Computed values

According to PBE, ScZnInO4 [R3m, #160] has a V/N of 13 Å³ per atom.
According to PBE+D3(BJ), MoReS2Se2 [Cm, #8] has a V/N of 18 Å³ per atom.
At the LDA level, Mo2CuNiAl8 [P4/mmm, #123] shows a V/N of 17 Å³ per atom.
Measurements on Pt2Ga3 (P-3m1) find a volume of 15.95 Å³/atom (diffraction). At the PBEsol level, Pt2Ga3 [P-3m1, #164] shows a V/N of 16 Å³ per atom.
According to PBEsol, CdZnSeTe [P3m1, #156] has a V/N of 28 Å³ per atom.
At the PET-OMAD-S+D3(BJ) (machine-learned potential) level, ordered WS1.5Se0.5 [Cm, #8] shows a V/N of 17 Å³ per atom.
Experiment gives CaCl2 (Pnnm) a volume of 28.09 Å³/atom (diffraction). At the optB88-vdW level, orthorhombic calcium chloride [Pnnm, #58] shows a V/N of 28 Å³ per atom.
At the PBEsol level, FeIrAl2 [Fm-3m] shows a V/N of 12 Å³ per atom.